DFT (LDA) gives B1 In1 P2 (#160) a DOS near EF (about ±0.2 eV) of 0.103 states/eV per atom.
DFT (PBEsol) predicts that Cu1 Fe2 Ni1 (#166) has a V/N of 11 Å³ per atom.
HSE03 predicts that O4 Te3 (#47) (at 6 GPa) has a calculated bandgap of 0.4 eV.
DFT (r2SCAN) gives C4 Ge3 Si5 (#6) (+0.8% biaxial strain in the (100) plane) (remark: doubtful) a strain energy of 1.179 meV/atom.
DFT (PBE) predicts that a sheet of SnGeBi4Te8 (+3% uniaxial strain in its plane, at right angles to a shortest lattice vector) has an electron affinity of 4.5 eV.
DFT (r2SCAN) gives hcp Co (P63/mmc) (+3.6% biaxial strain in the (0001) plane) a calculated bandgap of 0.0 eV. In experiments on unstrained Co (P63/mmc), the band gap is 0 eV (a metal, no gap).
DFT (PBEsol) predicts that L12 Ni3Ga has a V/N of 11 Å³ per atom.
DFT (PBEsol) gives Au1 Li1 Sb1 (#129) a V/N of 22 Å³ per atom.
DFT (r2SCAN) gives Ge a V/N of 23 Å³ per atom. When Ge (Fd-3m) is measured, the volume is 22.63 Å³/atom (diffraction).
DFT (PBEsol) predicts that Hf3 O8 Zr1 (#8) (remark: doubtful) has a hole effective mass (harmonic mean over directions) of 4.708 m0.
PW91 predicts that Hf1 O4 Ti1 (#7) has a V/N of 11 Å³ per atom.
DFT (PBE) predicts that Cu has a c44 of 78.35 GPa, a Poisson's ratio from the Hill-averaged bulk and shear moduli of 0.339, a polycrystalline longitudinal elastic wave velocity vl of 4.843 km/s, a vt (polycrystal) of 2.393 km/s and a Debye temperature from elastic constants of 349.4 K. When Cu (Fm-3m) is measured, the C44 is 75.4 GPa (cubic, single crystal, 298 K), the Poisson's ratio is 0.33 (polycrystal, cast), the longitudinal speed of sound is 4.76 km/s (polycrystal, 295 K), the transverse speed of sound is 2.25 km/s (torsion wave in bar) and the Debye temperature is 310 K (fcc, 298 K).